Computed values

GaAlAs2 (P3m1, #156), cell parameters taken from GaAlP2 | DFT-PBEsol | calculated energy gap 1.0 eV
molybdenum mononitride (P63/mmc, #194), ε = +1.6% along [11-20], all other strain components zero | DFT-PBEsol | calculated energy gap 0.0 eV; vs expt.: unstrained MoN (P63mc): band gap 0 eV (a metal, no gap)
yttrium tantalate (P21/c, #14) | HSE06@PBE | calculated energy gap 5.6 eV; vs expt.: YTaO4 (phase not stated): optical gap 5.1 eV (absorbance spectrum)
W2Re2S7Se (P3m1, #156) | DFT-PBE | calculated energy gap 0.0 eV